Calculated properties

We ran DFT-PBEsol on Sc4S (R-3m) (pressure: 1 GPa) and found that its density of states within about 0.2 eV of the Fermi level is 1.301 states/eV per atom.
We ran DFT (LDA) on BaTiWO6 (P312) (remark: doubtful) and found that its mean electron mass is 2.27 m_e.
When InGa2AlSb4 (I-4) is calculated with hybrid DFT (HSE06) (remark: without LO-TO splitting), the top optical phonon is 305 cm-1.
When InGa3PAs3 (Pmm2) is calculated with hybrid DFT (HSE06) (remark: without LO-TO splitting), the top optical phonon is 350 cm-1.
We ran hybrid DFT (HSE06) on GaNbO4 (gallium orthoniobate) (F-43m) and found that its volume is 24.8 Å³/atom. In experiments on GaNbO4 (C2), the volume is 12.59 Å³/atom (diffraction).
We ran BEEF-vdW on Cu2InO4 (I41/a) and found that its density of states within about 0.4 eV of the Fermi level is 0.415 states/eV per atom, its spin polarisation near the Fermi level is 24.81 % and its largest spin moment on one atom is 0.166 μB.
When In2AlP2N (Cm) is calculated with PET-OMat-S (machine-learned potential), the shear modulus (Hill average) is 40.92 GPa, the Young's modulus (Hill average) is 105.1 GPa, the Poisson's ratio (Hill average) is 0.285, the Vickers hardness (empirical estimate) is 6.180 GPa, the longitudinal speed of sound in a polycrystal is 5.500 km/s and the transverse speed of sound in a polycrystal is 3.018 km/s.
We ran HSE06+D3 on LiO2Cl (Cmcm) (pressure: 2 GPa) and found that its lattice constant a is 5.126 Å, its lattice constant b is 6.746 Å, its lattice constant c is 5.925 Å, its density is 2.412 g/cm³, its mean distance to the nearest neighbour is 1.649 Å and its shortest distance from O to its first shell of neighbours is 1.541 Å.
When TlAlS2 (I-4m2) (cell parameters taken from KAlS2) is calculated with B3PW91, the calculated smallest direct gap is 3.376 eV.
When NaAg3Cl3Br (P4/mmm) is calculated with DD-r2SCANH, the calculated band gap is 3.25 eV.
We ran EV93 on KS (dipotassium disulfide) (P-6m2) and found that its calculated band gap is 1.89 eV.
We ran r2SCAN+D3(BJ)-ATM on Ga2Al2PN3 (Pmm2) and found that its volume is 12.7 Å³/atom.